Calculated properties

trigonal Al3Nb3Si2C4 (space group P-3m1, #164)
functional: PBEsol
elastic constant C33: 316.9 GPa
elastic constant C44: 48.41 GPa
Poisson's ratio (Hill average): 0.309
longitudinal speed of sound in a polycrystal: 7.401 km/s
transverse speed of sound in a polycrystal: 3.888 km/s
elastic Debye temperature: 561.6 K

hexagonal ordered Ba0.5Sr0.5Mg2Ag3 (space group P6/mmm, #191)
functional: r²SCAN
volume: 23.4 Å³ per atom

tetragonal Sr4SbBiO (space group I4mm, #107)
functional: SevenNet-0 (machine-learned potential)
bulk modulus: 32 GPa

rhombohedral ordered Zn0.5Hg0.5TiO3 (space group R3, #146), uniaxial [0001] strain of -1.2%
functional: r²SCAN
volume: 11.1 Å³ per atom

rhombohedral cesium neodymium oxide (CsNdO2) (space group R-3m, #166)
functional: vdW-DF2
remark: doubtful: the run may have ended in a false, metastable or unconverged electronic or spin state
volume: 21.4 Å³ per atom
lab value: CsNdO2 (P63/mmc): volume = 20.03 Å³/atom (diffraction)

hexagonal magnesium vanadium oxide (Mg2V3O8) (space group P6_3mc, #186), with the lattice vectors of Mg2Mo3O8
functional: HISS
largest spin moment on one atom: 0.854 μB

rhombohedral ordered In0.2Ga0.8P0.4As0.6 (space group R3m, #160), at 2 GPa
functional: PBEsol
remark: without LO-TO splitting
top optical phonon: 378 cm⁻¹

tetragonal Mo-Ru-Hg compound MoRuHg (space group I4mm, #107), with the lattice vectors of MoRuAu
functional: HSE12s
remark: without LO-TO splitting
top optical phonon: 249 cm⁻¹

cubic platinum tin antimonide (Pt6SnSb) (space group Fm-3m, #225)
functional: PBEsol
remark: without LO-TO splitting
top optical phonon: 175 cm⁻¹

cubic boron nitride (space group F-43m, #216)
functional: DD-RSH-CAM
calculated smallest direct gap: 11.93 eV
lab value: BN (hexagonal (h-BN), P63/mmc): smallest direct gap = 6.4 eV (film, 300 K, photocurrent spectroscopy)

zinc-blende InSb (space group F-43m), +2% uniaxial strain along [110]
functional: HSE06
remark: doubtful: the k-mesh, or the interpolation on it, may be too coarse
calculated smallest direct gap: 0.254 eV
uniaxial stress, positive in tension: 1.515 GPa
lab value: unstrained InSb (cubic, F-43m): band gap = 0.18 eV (300 K)

tetragonal ordered In0.4Ga0.2Al0.4P (space group I-4m2, #119)
functional: HLE17
calculated smallest direct gap: 1.925 eV

rhombohedral Zn3Be2S2Se3 (space group R3m, #160)
functional: r²SCAN
energy of formation: -0.91 eV per atom

Na2CaSiSe4 (space group I-42m)
functional: MACE-MPA-0 (machine-learned potential)
volume: 24.8 Å³ per atom

tetragonal ordered CdGe0.5Si0.5P2 (space group I-4, #82)
functional: TASK
hole mass (harmonic mean over directions): 0.309 m_e

monoclinic Pb6SSe5 (space group C2/m, #12), -0.5% (100) biaxial strain
functional: r²SCAN
remark: without LO-TO splitting
top optical phonon: 167 cm⁻¹

SrCdCu4O6 (space group Pmm2)
functional: r²SCAN
volume: 12.5 Å³ per atom

tetragonal ordered Cd0.6Mg0.4Te (space group I-4m2, #119)
functional: r²SCAN
volume: 34.7 Å³ per atom

YSc2InN4 (space group P4/mmm), +2% biaxial strain in the (001) plane, other dimensions held
functional: MACE-MPA-0 (machine-learned potential)
energy relative to the unstrained cell: 12.83 meV/atom
mean in-plane stress, positive in tension: 7.591 GPa

monoclinic magnesium gallium oxide (MgGa4O7) (space group C2/c, #15), at 6 GPa
functional: HSE06
calculated band gap: 4.73 eV

hexagonal Sc-Hf-Ti compound ScHf3Ti2 (space group P-62m, #189)
functional: rev-vdW-DF2
volume: 20.7 Å³ per atom

orthorhombic Hf-Mn-Cu-Zn compound HfMn2Cu2Zn (space group Imm2, #44)
functional: MACE-MPA-0 (machine-learned potential)
elastic Debye temperature: 330.7 K

Li2Te (space group P63/mmc)
functional: HSE06
calculated smallest direct gap: 3.296 eV

FeC2N2S2 (space group C2/m), -1.5% uniaxial strain along [100]
functional: HISS
remark: not the ground state
calculated band gap: 3.63 eV
lab value: unstrained FeC2N2S2 (C2/m): band gap = 3.2 eV (powder, diffuse reflectance)